Calculated properties

TbPO4 [I41/amd] by vdW-DF3-opt2, under hydrostatic pressure => bulk modulus 147 GPa
Ba2 Cu3 O7 Y1 [Pmmm, #47] by vdW-DF-cx, Reuss's bound, as under hydrostatic pressure => bulk modulus 125 GPa [expt.: bulk modulus 70.8 GPa (295 K, bulk YBCO with microcracks)]
Ta2AlC MAX phase by AM05 => volume 14.1 Å³/atom
Cu2 O2 Sr1 [I41/amd, #141] by revPBE+D3 => volume 14.4 Å³/atom
Tl4Ta2S11 [P-1] by OFR2 => lattice constant a 7.803 Å, lattice constant b 8.876 Å, lattice constant c 13.186 Å, cell angle α 72.65 degrees, cell angle β 89.04 degrees, cell angle γ 85.56 degrees
KTaO3 [Pm-3m] by rev-vdW-DF2 => lattice constant a 4.004 Å [expt.: a = 3.989 Å (cubic perovskite)]
Sr [Fm-3m, #225] by DFT (LDA) => elastic constant C33 17.5 GPa, elastic constant C44 17.0 GPa, elastic constant C66 17.0 GPa [expt.: C44 9.9 GPa (from measured phonon spectra)]
calciotantite (CaTa4O11) by B3LYP => formation energy -3.25 eV/atom
MnGa4 [Im-3m] by BEEF-vdW => volume 18.1 Å³/atom
C15 LaRu2 [Fd-3m] by DFT-r2SCAN => spin moment of La 0.02 μB, spin moment of Ru 0.58 μB
V [Im-3m, #229] by vdW-DF3-opt2 => longitudinal speed of sound 5.96 km/s, transverse speed of sound 2.11 km/s, Debye temperature 288 K [expt.: longitudinal speed of sound 6023 m/s (293 K), transverse speed of sound 2774 m/s, or 2.774 km/s (293 K), Debye temperature 383 K (A2)]
pyrope garnet Mg3Al2Si3O12 by B3LYP (remark: the highest polar mode's) => TO phonon at Γ 962 cm⁻¹
Nb1 Ni2 Sn1 [Fm-3m, #225] by HSEsol => volume 14.0 Å³/atom [expt.: volume 14.58 Å³/atom (diffraction)]
Te2 W1 [Pmn21, #31] by revTPSS (remark: the same as without the splitting, since it is a metal in revTPSS) => highest phonon at Γ with LO-TO splitting 240 cm⁻¹
B1 Li3 O3 [P21/c, #14] by r²SCAN0 => static dielectric constant 6.4 [expt.: static permittivity 5 (ceramic, microwave frequency)]
K1 S4 Si1 Yb1 [P21, #4] by MS2 => calculated least direct gap 0.26 eV